Simulation summary

| Compound | Space group | System | Method | Remark | Result | measured |
|---|---|---|---|---|---|---|
| NaKPdC2 (sodium potassium palladium carbide) | No. 156 | - | DFT-HSE06 | without LO-TO splitting | highest optical phonon frequency at Γ 1924 cm^-1 | - |
| InBiO4 (indium bismuth oxide) | No. 13 | +3% biaxial strain in the (001) plane | SOGGA11 | - | total energy per atom referenced to zero strain 12.01 meV per atom; half-trace of the in-plane stress tensor (compression negative) 4.891 GPa | - |
| K2SrSnS4 (potassium strontium tin sulfide) | No. 121 | -1.5% biaxial strain in the (001) plane | DFT-r2SCAN | - | ε_zz (z normal to the (001) plane) 0.416 % | - |
| MgHg2Cd2S5 | Imm2 | - | DFT-PBEsol | - | conduction-band effective mass 0.09 m₀ | - |
| InSiS3 | C2/m | - | SG4 | doubtful: it includes the strain energy of another functional's geometry | enthalpy of formation -0.50 eV atom⁻¹ | - |
| V2TiSiC4 | P3m1 | - | MACE-MPA-0 (machine-learned potential) | - | volume per atom 11.7 Å3/atom | - |
| Rb3K3TeS2Se3 | No. 146 | +1.5% uniaxial strain along [1-100] | DFT-HSE06 | - | strain averaged over the two transverse directions -0.461 % | - |
| Ca2FeO3 (calcium iron oxide) | No. 164 | - | optB88-vdW | - | net spin moment 0.67 μ_B/atom | - |
| Sn5GeAs6 | No. 8 | - | PET-MAD-S 1.6+D3(BJ) (machine-learned potential) | - | lowest zone-center optical phonon frequency (negative if imaginary) 46.73 cm^-1 | - |
| CsKCdO2 (cesium potassium cadmium oxide) | No. 12 | - | DFT-r2SCAN | doubtful | total (electronic + ionic) dielectric constant 8.9 | - |
| K2HfTeO6 | Fm-3m | - | DFT-PBEsol | - | Poisson's ratio (Hill) 0.220; longitudinal acoustic velocity (polycrystalline average) 7.172 km s⁻¹; polycrystalline shear wave velocity 4.295 km s⁻¹; Debye temperature (elastic) 604.3 K | - |
| Na2YScS4 (sodium yttrium scandium sulfide) | No. 10 | - | DFT-r2SCAN | - | enthalpy of formation -2.10 eV atom⁻¹ | - |
| zinc blende SiGe | No. 216 | +1.2% shear strain between [001] and [110] | PET-MAD-S 1.6 (machine-learned potential) | without LO-TO splitting | highest optical phonon frequency at Γ 414 cm^-1 | Si0.5Ge0.5 (diamond-type random alloy, Fd-3m): highest zone-centre phonon 490 cm⁻¹ (film, 300 K, Raman scattering) |
| BaCaAs12 | Pm | - | DFT-PBEsol | - | volume per atom 23.4 Å3/atom | - |
| ZrRuTe | F-43m | - | AM05 | - | volume per atom 20.4 Å3/atom | - |
| RuNi3Si8 (ruthenium nickel silicide) | No. 221 | +1.6% biaxial strain in the (001) plane | DFT-PBEsol | - | DOS near E_F (about ±0.4 eV) 0.247 states/eV per atom; half-trace of the in-plane stress tensor (compression negative) 2.423 GPa | - |